First-principles data

SevenNet-l3i5 (machine-learned potential) gives CaHfO2S in No. 123 a bulk elastic modulus of 113 GPa. LDA gives Al2Ga2InP5 in No. 8 a hole conductivity effective mass (directional harmonic mean) of 0.271 m0. r²SCAN gives perovskite O3SrV a density of states within about 0.2 eV of the Fermi energy of 0.289 states/eV per atom, a spin polarisation near the Fermi level of 96.59 % and a maximum site-projected spin moment of 1.021 μ_B. GGA-PBEsol predicts that InGaO3 in R3c (+1% biaxial strain in the (10-10) plane) has a c-axis lattice parameter of 13.95 angstrom, a ρ_calc of 6.900 g/cm3, a mean nearest-neighbor separation of 1.982 angstrom, a minimum distance from In to its nearest neighbors of 2.120 angstrom, a distance from indium to the furthest atom in its first coordination sphere of 2.262 angstrom and an ε⊥ (normal to the (10-10) plane) of -0.806 %. HSE predicts that CrNbS4 in Cmmm (spins alternating (110) planes) has a calculated bandgap of 0.00 eV. GGA-PBEsol gives ZrRu2N3 in I4/mmm a magnetic moment per atom of 0.20 μ_B/atom. GGA-PBE predicts that ordered Si0.5Sn0.5 in No. 186 has an average volume per atom of 27.8 Å^3/atom. PBE+D3(BJ) gives Pt2SSe7Ta2 in No. 6 a minimum distance from Pt to its nearest neighbors of 2.395 angstrom and a distance from platinum to the furthest atom in its first coordination sphere of 3.025 angstrom. r²SCAN predicts that CdCrTe2 in No. 160 has a ΔEf of -0.35 eV/atom. PET-OMat-S (machine-learned potential) gives FeMn2Ni5 in No. 47 an average volume per atom of 11.4 Å^3/atom. PBE+D3 predicts that AlFPbS2 in No. 123 has a calculated bandgap of 0.27 eV. PBE+D3(BJ) gives NbSe4Y in No. 187 a ρ_calc of 5.770 g/cm3, a mean nearest-neighbor separation of 2.723 angstrom, a lattice parameter a of 3.565 angstrom, a c-axis lattice parameter of 13.01 angstrom and an average distance from the Y site to its 6 nearest neighbors of 2.816 angstrom. vdW-DF2 predicts that InAu7O4 in C2/m has a calculated bandgap of 0.48 eV. GFN1-xTB (tight binding) gives a 2D slab of SSeW (+3% uniaxial strain in its plane, at right angles to a shortest lattice vector) a calculated minimum direct band gap of 1.913 eV. GLLB-SC predicts that high quartz (silica) has a calculated minimum direct band gap of 9.852 eV. As measured, SiO2 (P42/mnm) has an optical gap of 8.75 eV (single crystal, 290 K, optical absorption threshold). r²SCAN gives AgAlCl6K2 in No. 225 a Hill-averaged Poisson ratio of 0.338, a longitudinal acoustic velocity (polycrystalline average) of 4.228 km s⁻¹, a transverse elastic wave velocity in the polycrystal of 2.091 km s⁻¹ and a Debye temperature (elastic) of 238.5 K. GGA-PBEsol predicts that In3P2As in Imm2 has a calculated minimum direct band gap of 0.210 eV. HSE gives wurtzite indium antimonide in No. 186 a calculated bandgap of 0.00 eV. Experimentally, InSb (zincblende, F-43m) has a band gap of 0.18 eV (298 K). rev-vdW-DF2 gives 2H-tungsten ditelluride (+1.5% biaxial strain in the (0001) plane) a calculated minimum direct band gap of 0.862 eV. GGA-PBE predicts that W3Mo5N8 in Cm has a lattice parameter a of 9.948 angstrom, a lattice constant b of 5.748 angstrom, a c-axis lattice parameter of 5.707 angstrom, a ρ_calc of 11.64 g/cm3, a mean nearest-neighbor separation of 2.165 angstrom and a conventional unit-cell parameter β of 90.08 degrees. GGA-PBEsol gives HfO3Zn in No. 161 (-2% biaxial strain in the (11-20) plane) an electron effective mass m* of 0.39 m0. r²SCAN gives Li2O6TaV in No. 148 (on the lattice of Li2TaNbO6) a calculated bandgap of 1.47 eV. GGA-PBE predicts that Ba2O9SrTi3 in No. 8 (-0.5% biaxial strain in the (001) plane) has an average volume per atom of 12.9 Å^3/atom. LDA gives zinc-blende GaP in F-43m a lattice parameter a of 5.387 angstrom, a ρ_calc of 4.279 g/cm3, a mean nearest-neighbor separation of 2.333 angstrom and a minimum nearest-neighbour distance for Ga of 2.333 angstrom. Experimentally, it has a = 5.44 Å (300 K) and a density of 4130 kg/m³, or 4.13 g/cm³ (cubic -43m). PET-OMat-S+D3(BJ) (machine-learned potential) predicts that GaIn2Se3 in No. 12 has a bulk elastic modulus of 26 GPa. r²SCAN predicts that ordered Ge0.5Si0.5O2 in No. 119 (remark: doubtful) has a hole conductivity effective mass (directional harmonic mean) of 2.485 m0. LAK predicts that copper (Cu) has a density of states within about 0.2 eV of the Fermi energy of 0.291 states/eV per atom and a ⟨vF⟩ of 11.43 10⁵ m/s. GGA-PBEsol predicts that N3Ti2Zr in No. 164 (-3% biaxial strain in the (10-10) plane) has an average volume per atom of 9.8 Å^3/atom. PBEsol+SOC predicts that a 2D slab of HfNbSe4 has a WF of 5.01 eV. GGA-PBEsol predicts that AlN6Sc5 in No. 12 (remark: doubtful: the gap is so narrow that the bands may be crossed or inverted) has a calculated minimum direct band gap of 0.650 eV. LDA predicts that chalcopyrite copper gallium diselenide in No. 122 (+1.5% biaxial strain in the (001) plane) has an average volume per atom of 21.2 Å^3/atom. Experiment gives unstrained CuGaSe2 (I-42d) a volume of 21.76 Å³/atom (293 K, diffraction). GGA-PBE predicts that ordered ZrSi0.75Ge0.25 in No. 10 has a density of states within about 0.2 eV of the Fermi energy of 0.419 states/eV per atom.